layered perovskite Sr2RuO4 in I4/mmm, +1.6% biaxial strain in the (001) plane by PBE → length of lattice vector a 3.943 Å, lattice parameter c 12.73 Å, density 5.708 g cm⁻³, avg. NN distance r_NN 2.132 Å, distance from strontium to the closest atom in its first coordination shell 2.433 Å, distance from Sr to its farthest first-shell neighbor 2.796 Å; vs experimental value: unstrained Sr2RuO4 (I4/mmm): a = 3.873, c = 12.732 Å (diffraction); unstrained Sr2RuO4 (K2NiF4 type, I4/mmm): density 5.911 g/cm³